Computed values

Within PBE+D3, O2 Si1 (P6222) (+1% uniaxial strain along [0001], other dimensions held) is found to have a calculated E_g^dir of 5.666 eV. As measured, unstrained O2 Si1 (P42/mnm) has an optical gap of 8.75 eV (single crystal, 290 K, optical absorption threshold).

Al2Ni (Immm) was studied in DFT-PBE, where its electronic DOS in a window of about ±0.2 eV centered on the Fermi energy equals 0.267 states/eV per atom, its Fermi-surface average of v_F equals 7.723 10⁵ m/s, its directionally averaged bare plasma frequency equals 5.902 eV and its direction-averaged ρλ equals 12.61 10⁻¹⁶ Ω m².

VWCN (Pmm2) was studied in DFT-PBE, where its ΔH_f equals -0.59 eV/atom.

Within DFT-PBEsol, GeSi3 (Cmcm) is found to have a bulk modulus B_0 of 87 GPa.

ordered GaP0.25As0.75 (Amm2) (+1.2% uniaxial strain along [100]) was studied in SevenNet-l3i5 (machine-learned potential), where its volume per atom equals 23.0 Å^3/atom.

Ca2ZrTaO6 (P4/mmm) was studied in DFT-PBEsol, where its volume per atom equals 13.2 Å^3/atom.

Within PET-OMAD-S (machine-learned potential), Ba2 Bi1 (I4/mmm) (+2% biaxial strain in the (001) plane) is found to have a volume per atom of 44.5 Å^3/atom.

Cd1 Ge1 Na2 (F-43m) was studied in DFT-PBE, where its Poisson's ratio from the Hill-averaged bulk and shear moduli equals 0.300, its polycrystalline longitudinal elastic wave velocity v_l equals 3.315 km s⁻¹, its polycrystalline shear wave velocity equals 1.772 km s⁻¹ and its θ_D from the mean sound velocity equals 209.6 K.

Within SevenNet-0 (machine-learned potential), Pd4Se (P-421c) is found to have a volume per atom of 16.3 Å^3/atom.

HfNbAlC (P-3m1) (on the lattice of TiNbAlC) was studied in LAK, where its electronic DOS in a window of about ±0.2 eV centered on the Fermi energy equals 0.308 states/eV per atom.

Within DFT-PBE, O4 Ti1 V1 (Cmmm) is found to have a volume per atom of 10.4 Å^3/atom.

Within PET-OMAD-S (machine-learned potential), Ga2 In2 P3 Sb1 (Cmm2) is found to have a θ_D from the mean sound velocity of 283.9 K.